formula	symmetry	system	method	volume [Å³/atom]	expt.
ThNi5	P6/mmm, no. 191	+0.75% (0001) biaxial strain	DFT-PBEsol	13.6	unstrained ThNi5 (P6/mmm): volume = 13.96 Å³/atom (diffraction)
TaNbCN	P3m1, no. 156	under uniaxial strain of -1.2% in the [0001] direction	DFT-r2SCAN	11.1	-
BaSrZr2O6	Fm-3m, no. 225	-	DFT-PBE	14.8	-
strontium zirconate	Amm2, no. 38	-	DFT-PBE	14.5	SrZrO3 (Pnma): volume = 13.79 Å³/atom (diffraction)
alpha-magnesium antimonide	-	under uniaxial strain of +0.8% in the [0001] direction	DFT-PBEsol	25.9	unstrained Mg3Sb2 (P-3m1): volume = 26.18 Å³/atom (diffraction)
corundum-type vanadium sesquioxide	R-3c, no. 167	FM state	DFT-PBE	9.8	V2O3 (R-3c): volume = 9.91 Å³/atom (diffraction)
Mo2SSe3	P3m1, no. 156	-	optB88-vdW	20.8	-
Zr2HfN3	Immm	-	DFT-PBEsol	11.7	-
tin dioxide	I4/m, no. 87	under uniaxial strain of +1.6% in the [001] direction	rigid-ion Morse (force field)	15.2	unstrained SnO2 (P42/mnm): volume = 11.92 Å³/atom (diffraction)
Ti2SiGe	Pmmm, no. 47	-	LAK	15.6	-
GaAl3O6	R-3	-1% biaxial strain in the (0001) plane	DFT (LDA)	9.0	-
ScH2F	P4/mmm	-	DFT-PBEsol	15.0	-
BiRuO3	R3c	+3% biaxial strain in the (0001) plane	DFT-PBE	12.6	-
gold monosulfide	P63mc, no. 186	-	MACE-MPA-0 (machine-learned potential)	23.0	-
ZrGeSi2O8	C2	C2 order with 100% unlike pairs	MACE-MPA-0+D3(BJ) (machine-learned potential)	15.3	-
ScPb2NbO6	Pmm2, no. 25	under uniaxial strain of +0.8% in the [010] direction	DFT (LDA)	13.3	-
Mo2S3Se	C2/m, no. 12	-	PET-MAD-S 1.6+D3(BJ) (machine-learned potential)	18.6	-
NaScHf2O6	Pmm2, no. 25	-	DFT-PBEsol	13.4	-
Ga2Al3BAs6	P3m1	-	MACE-MPA-0 (machine-learned potential)	22.1	-
rock salt indium nitride	-	-	DFT-r2SCAN	12.7	InN (P63mc): volume = 15.39 Å³/atom (diffraction)
PdAg2	Immm, no. 71	external pressure of 3 GPa	EAM (force field)	15.7	-
AuAg9InSn	P4mm, no. 99	under uniaxial strain of -2% in the [001] direction	DFT-PBE	18.9	-
Ge5C7	Cm, no. 8	-1.5% (010) biaxial strain	PET-OMAD-S (machine-learned potential)	12.0	-
α-chromia	-	-	PET-OMat-S (machine-learned potential)	10.3	volume = 9.66 Å³/atom (diffraction)